| Compound | Space group | System | Functional | Theoretical E_gap [eV] | observed |
|---|---|---|---|---|---|
| BaBiLiSSe2 | Cmcm | - | DFT (PBEsol) | 1.29 | - |
| ordered KTa0.5Nb0.5O3 | Cm | - | hybrid DFT (HSE06) | 3.52 | KTa0.5Nb0.5O3 (alloy): band gap 3.6 eV |
| Cs2SO3 | P-3m1 | - | hybrid DFT (HSE06) | 5.70 | - |
| Hf3NbMn4 | Pmmm | - | DFT (r2SCAN) | 0.00 | - |
| BaAgSeF | P4/nmm | - | revPBE0 | 2.97 | - |
| ordered SnS1.5Se0.5 | P1 | - | DD-RSH-CAM | 1.92 | - |
| PbFBr | Cmcm | starting from the Cmcm structure | hybrid DFT (HSE06) | 3.75 | - |
| Al2In2NPAs2 | Aem2 | - | DFT (r2SCAN) | 0.23 | - |
| OsNi6Cu | P4/mmm | - | OFR2 | 0.00 | - |
| Ba2TiGeO6 | P4/mmm | - | vdW-DF-C09 | 1.64 | - |
| Pt3Rh3Al2 | Pmmm | on the lattice of Pt3Cu3Al2 | hybrid DFT (HSE06) | 0.00 | - |
| MgCo2Sn | P4/mmm | - | DFT (PBEsol) | 0.00 | - |
| Mg6TiO8 | Fm-3m | - | DD-RSH-CAM | 7.97 | - |
| KHCl2 | R-3m | - | DD-PBE0 | 9.10 | - |
| Sr2Al2O5 | Immm | - | hybrid DFT (HSE06) | 3.78 | - |
| Ca3SiO | Pnma | -2.25% uniaxial strain along [100] | DFT (PBEsol) | 0.00 | unstrained Ca3SiO (Pnma): band gap 0.87 eV (powder, diffuse reflectance) |
| CoNiV2Sb4 | P312 | - | GAM | 0.00 | - |
| Sr2ZrO2Te2 | I4/mmm | - | TASK | 1.69 | - |
| fluorite-type PtSn2 | - | biaxial ε∥ = -1.5%, (111) plane | optB88-vdW | 0.00 | - |
| VPt3Zn2 | P4/mmm | biaxial ε∥ = -0.8%, (001) plane | OFR2 | 0.00 | - |
| MnCo | Pm-3m | +4.5% uniaxial strain along [001] | PBEsol+DMFT | 0.00 | - |
| C6H6N2O4S | Cc | strained +1.5% in shear between [001] and [010] | revM06 | 5.73 | - |
| Zr2RuGe2 | P4/mbm | -0.5% uniaxial strain along [110] | r²SCAN+SOC | 0.00 | - |
| ZrHf4Co | P4/mmm | +1.2% uniaxial strain along [001] | DFT (PBEsol) | 0.00 | - |
| HgZn4SeTe4 | Cm | at 4.5 GPa | hybrid DFT (HSE06) | 1.62 | - |
| Ca2TiSnPN3 | Pm | biaxial ε∥ = -2.4%, (001) plane | BLYP | 0.00 | - |
| Hg2Zn5S7 | I-4m2 | biaxial ε∥ = -1%, (001) plane | hybrid DFT (HSE06) | 1.72 | - |
| C4H5N3O5 | P-1 | - | rVV10 | 2.43 | - |
| AuCl3 | P21/c | - | rev-vdW-DF2 | 1.03 | - |
| SrAg2Ga3 | P6/mmm | - | DFT (r2SCAN) | 0.00 | - |
| HfTa2Ge2 | P4/mbm | - | optB88-vdW | 0.00 | - |
| RbTaCl6 | R-3m | - | hybrid DFT (HSE06) | 3.88 | - |